First-principles data

r²SCAN predicts that CaP (calcium monophosphide) in P-6m2, hexagonal has a computed lowest direct bandgap of 1.51 eV.
HSE06 gives Ac2GeBr2 in P-3m1, trigonal a computed lowest direct bandgap of 0.93 eV, a computed SOC-corrected band gap of 0.83 eV and a computed SOC-corrected minimum direct gap of 0.86 eV.
HSE06 gives LiEuAs in Pnma a computed lowest direct bandgap of 0.51 eV.
HSE06 gives WMoSe2S2 in P-6m2, hexagonal a computed lowest direct bandgap of 0.89 eV, a computed SOC-corrected band gap of 0.60 eV and a computed SOC-corrected minimum direct gap of 0.60 eV. Experimentally, WMoSe2S2 (alloy, P63/mmc) has an optical gap of 1.74 eV (nanostructure, UV-Vis absorbance).
r²SCAN+rVV10 gives Rb2TcBr5Cl in I4mm, tetragonal a computed lowest direct bandgap of 1.84 eV.
HSE06 gives MoCr2Si6 in C222 a computed lowest direct bandgap of 1.34 eV and a computed SOC-corrected band gap of 1.10 eV.
HSE06 gives KNiScF6 in Imma a computed lowest direct bandgap of 6.04 eV.
HSE06 predicts that CaYCuS3 in Pnma has a computed lowest direct bandgap of 2.24 eV and a computed SOC-corrected band gap of 2.24 eV.
HSE06 predicts that Ca4MnN4 in P-1 has a computed lowest direct bandgap of 1.38 eV.
HSE06 gives PbLaInCl6 in P-31c, trigonal a computed lowest direct bandgap of 4.32 eV, a computed SOC-corrected band gap of 3.57 eV and a computed SOC-corrected minimum direct gap of 3.60 eV.
HSE06 gives Ta3SeBr4Cl3 in P3m1, trigonal a computed lowest direct bandgap of 1.64 eV, a computed SOC-corrected band gap of 1.64 eV and a computed SOC-corrected minimum direct gap of 1.64 eV.
HSE06 predicts that CsTiSeS2 in P-1 has a computed lowest direct bandgap of 1.82 eV and a computed SOC-corrected band gap of 1.79 eV.